DFT results

TaN in P-62m
functional: SevenNet-0 (machine-learned potential)
volume: 11.5 Å3/atom
experiment: volume 11.34 Å³/atom (diffraction)